Simulation summary

Formula, Space group, Method, Remark, Theoretical band-gap energy [eV], experiment
AlSi₂₉C₂₉N, P31m, HSE06, -, 2.61, -
tricalcium tungstate (Ca₃WO₆), R3, HSE06, -, 5.10, "Ca3WO6 (P21/c): band gap 3.6 eV (powder, diffuse reflectance)"
FeAlO₃, C2/m, r2SCAN+U, -, 3.04, -
K₂VTe₃O₁₂, R3̄m, HSE06, -, 2.46, -
MgAlSbTe, Pca2₁, HSE06, -, 2.45, -
FeAl₂Si, P6₃/mmc, HSE06, -, 0.00, -
CeHfSi₂O₈, I4̄m2, r²SCAN, -, 2.21, -
Cu₂MgZrO₄, Pbcm, HSE06, -, 3.46, -
double perovskite Ca₂AlNbO₆, -, HSE06, -, 5.18, -
TiIn₃₁P₃₂, P4̄3m, HSE06, -, 1.45, -
Na₄Ga₃Ge₃O₁₂(OH), R3c, HSE06, -, 4.89, -
PbSm₂ZrO₇, P4₁22, HSE06, 4f levels left out, 3.36, -
TiSi₁₅Se₁₆S₁₆, P1, HSE06, -, 2.75, -
Au₆AlSe₂, P2₁/m, r²SCAN, -, 0.00, -
Ag₂Ge₅O₈, P2₁/c, r²SCAN, -, 0.00, -
CsSiF₅, C2, HSE06, -, 7.98, -
Be₂SnSiAs₄, I4̄, HSE06, -, 1.30, -
ScPt₈, I4/mmm, r²SCAN, -, 0.00, -
Li17MnN6, Pmmm, r²SCAN, -, 0.62, -
Na₂Li₂Zn₃S₅, R3m, HSE06, -, 3.12, -
cubic La2O3, Ia-3, HSE06, -, 4.92, "La2O3 (C-form, Ia-3): optical gap 5.6 eV (film, onset of strong absorption, UV absorption edge)"
GaNb₅O₁₂, Cmmm, HSE06, -, 0.00, -
PbCu12Be5Ge6Se24, C2, HSE06, -, 1.12, -
ZnAlAsTe, P4̄2₁m, r²SCAN, -, 2.04, -